Computed values

LiGaAlO₂N (space group Cmc2₁)
functional: HSE06
volume: 10.5 A^3/atom

MgZr₁₂Al₃ (space group Im3̄m)
functional: r²SCAN
average energy of a set of vacancies: 2.40 eV

ZnO (space group Pm-3n)
functional: r²SCAN
volume: 14.5 A^3/atom
measured: ZnO (P63mc): volume = 11.80 Å³/atom (diffraction)

Hf3TaCu3Pb (space group I4/mmm)
functional: r²SCAN
formation energy from the elements: -0.01 eV/atom

AlGeVO₅ (space group Pnma)
functional: r²SCAN
formation energy from the elements: -2.51 eV/atom

Zn₂As₂O₇ (space group P2₁/c)
functional: DD-r²SCANH with spin-orbit coupling
DD-r2SCANH minimum direct gap minus fundamental gap: 0.28 eV

K3CuGeSi3 (space group Pmn21)
functional: r²SCAN
formation energy from the elements: -0.16 eV/atom

IrBH (space group Pmmm)
functional: r²SCAN
magnetic moment: 0.00 Bohr magnetons per atom

Nb₃Pd₂Te (space group I4/mmm)
functional: r²SCAN
volume: 20.2 A^3/atom

MgInPSe (space group Pmn2₁)
functional: r²SCAN+rVV10
formation energy from the elements: -0.85 eV/atom

LaFeB₄ (space group Pbam)
functional: r²SCAN
remark: the magnetic order is undecided
maximum on-site magnetic moment: 2.32 Bohr magnetons
magnetization: 0.00 T
magnitude of the spin polarisation P at the Fermi energy: 0.00 %
magnetic energy difference ΔE = E_other − EFM (lowest-energy other order): -3 meV per magnetic atom

LiTa₃Os₄ (space group I4/mmm), species: O2
functional: r²SCAN
energy released on O₂ uptake: 9.18 eV per molecule
O₂ uptake by weight in the first reaction step: 1.4 %

Mo₄NiGe₃ (space group I4/mcm), (211) surface, without spin polarization
functional: r²SCAN
γ_surf: 1.97 J m-2

Mn₂Ga₅ (space group P4/mbm), (110) surface
functional: r²SCAN
electron work function: 4.41 eV

ZrWC₂ (space group P6₃/mmc)
functional: r²SCAN
formation energy from the elements: -0.56 eV/atom

K3Sc3Te2Se4 (space group P-3m1)
functional: r²SCAN+rVV10
incompressibility: 42 GPa